crystal & symmetry & system & expt. & functional & remark & result \\
\hline
KBS2 & R-3c & - & a = 15.52, c = 8.424 Å (diffraction) & HSE06 hybrid DFT & - & lattice parameter along the a axis 15.70 Å; cell length c 8.649 Å \\
CoPZr4 & P4/mcc, tetragonal & Al substitutional on Co, substitution level 1/4 & - & DFT-LDA & doubtful: it includes the strain energy of another functional's geometry & substitutional energy 0.0 eV \\
Bi2CaPd4 & P42/mnm, tetragonal & - & - & r²SCAN-L & - & N(E) within ~0.4 eV of E_F 0.534 states/eV per atom \\
potassium monouranate & Cmmm, orthorhombic & Nb substitutional on U, with 25% niobium & - & r2SCAN meta-GGA & - & total spin moment m_s of the cell 1 μ_B; maximum spin magnetic moment on a single atom 0.215 μ_B \\
GaRu3Ti2 & P-3m1, trigonal & In substitutional on Ga, substitution level 1/6 & - & r²SCAN+SOC & - & N(E) within ~0.4 eV of E_F 0.550 states/eV per atom \\
K4AgCl5 & I4 & (100) surface, 9.5 Å film & - & r2SCAN meta-GGA & - & electron affinity χ 1.7 eV \\
ordered CdAs0.75P1.25 & P1, triclinic & - & - & SevenNet-l3i5 (machine-learned potential) & - & bulk modulus K 47 GPa \\
Al2Ga3In2Sb7 & Imm2, orthorhombic & neutral Al-on-Sb antisite defect (site 5 of 7), 28 atoms per supercell & - & DFT-LDA & doubtful & total spin moment m_s of the cell 0.253 μ_B; maximum spin magnetic moment on a single atom 0.058 μ_B \\
Ag2GaBO4 & I-4 & Cd substituting for Ga, 1 in 5 & - & DD-r²SCANH & doubtful: the k-mesh, or the interpolation on it, may be too coarse & theoretical widest gap in the density of states around E_F 1.823 eV \\
CaAuGa6 & P4/mmm & Li substituting for Au, 1 in 4 & - & GGA-PBEsol & - & N(E) within ~0.4 eV of E_F 0.285 states/eV per atom \\
Ga3PdSc4 & P4/mmm, tetragonal & (110) facet, film 11.7 angstroms in thickness & - & HSE06 hybrid DFT & doubtful: it includes the strain energy of another functional's geometry & specific surface energy 1.3 J/m^2 \\
Ni5Pd4 & I4/mmm, tetragonal & - & - & r2SCAN meta-GGA & - & N(E) within ~0.4 eV of E_F 1.066 states/eV per atom; degree of spin polarisation around E_F -75.11 %; maximum spin magnetic moment on a single atom 0.933 μ_B \\